PBEsol gives rutile-type SiO2 a C33 of 714.5 GPa, a C44 of 238.9 GPa, a Poisson's ratio (Hill) of 0.210, a longitudinal sound speed in the polycrystalline material of 11.61 km s⁻¹, a polycrystalline transverse sound velocity of 7.031 km s⁻¹ and a θ_D from elastic constants of 1164 K. Experiment gives it a C33 of 776 GPa (stishovite (rutile structure), 298 K), a C44 of 252 GPa (stishovite (rutile structure), 298 K), a Poisson's ratio of 0.217 (single crystal, Hill average of measured single-crystal constants), a longitudinal speed of sound of 11.92 km/s (stishovite, 300 K), a transverse speed of sound of 7.36 km/s (stishovite, 298 K, isotropic average from elastic moduli) and a Debye temperature of 1183 K (single crystal, from elastic constants, mean sound speed from measured single-crystal elastic constants).
PBEsol gives tetragonal TiO2 in P42/nmc, tetragonal (lattice fixed to that of ZrO2) a computed lowest direct band-gap energy E_dir of 2.022 eV. Measurements on unstrained TiO2 (anatase, I41/amd) find a smallest direct gap of 3.98 eV (experiment quoted from earlier work).
B3LYP predicts that cubic Si3N4 in Fd-3m, cubic (lattice fixed to that of Ge3N4) has a computed electronic band gap of 4.47 eV. In the lab, unstrained Si3N4 (amorphous) shows a band gap of 5.0 eV (298 K).
PBE gives monoclinic ordered FeGe0.5Si0.5 in P21, monoclinic (pressurized to 3 GPa) an electronic DOS in a window of about ±0.2 eV centered on the Fermi energy of 0.861 states/eV per atom, a spin polarization P close to the Fermi level of -58.40 % and a max. atomic spin moment m_s of 1.076 μB.